When MgZn2 (P63/mmc) is measured, the bulk modulus is 60.2 GPa (single crystal, Hill average of measured single-crystal elastic constants). Within GGA-PBE, cubic Laves phase MgZn2 is found to have a bulk modulus K of 64 GPa. When HfTiO4 (orthorhombic, Pbcn) is measured, the optical gap is 3.42 eV (film, annealed, indirect allowed transition, XPS Hf:Ti 0.38:0.62, optical absorption). HfTiO4 (P-4m2) (on the lattice of HfZrO4) was studied in PBE0, where its calculated band-gap energy equals 4.34 eV. As measured, SiC (F-43m) has a longitudinal speed of sound of 11.2 km/s (cubic) and a Debye temperature of 1200 K (3C, 300 K). As measured, SiC (P63mc) has a transverse speed of sound of 7.62 km/s (ceramic, pressureless sintered Regular Hexoloy, residual porosity, density 3.152 g/cm3, ultrasonic). 3C-SiC (#216) was studied in PBE+D3, where its aggregate compressional wave velocity VP equals 12.14 km/s, its aggregate shear-wave velocity VS equals 7.712 km/s and its θD from elastic constants equals 1157 K. B20 RhSi (#198) was studied in LDA (remark: without LO-TO splitting), where its highest optical phonon frequency at Γ equals 374 cm-1. BAlNSb (R3m) (at 4 GPa) was studied in LDA, where its density of states within about 0.2 eV of the Fermi energy equals 0.187 states/eV per atom. Measurements on SrVO3 (Pm-3m) find a volume of 11.33 Å³/atom (diffraction). Within r²SCAN, cubic SrVO3 (Pm-3m) (no spin) is found to have a V/N of 11.3 Å3/atom. When Fe2TiO4 (ulvöspinel, Fd-3m) is measured, the formation enthalpy is -1493.8 kJ/mol (298.15 K). tetragonal Fe2TiO4 (#141) was studied in PBE+U, where its E_f equals -2.39 eV per atom. orthorhombic Ta4NiAl11 (#21) (+2% biaxial strain in the (001) plane) was studied in GGA-PBE, where its density of states within about 0.4 eV of the Fermi energy equals 0.377 states/eV per atom.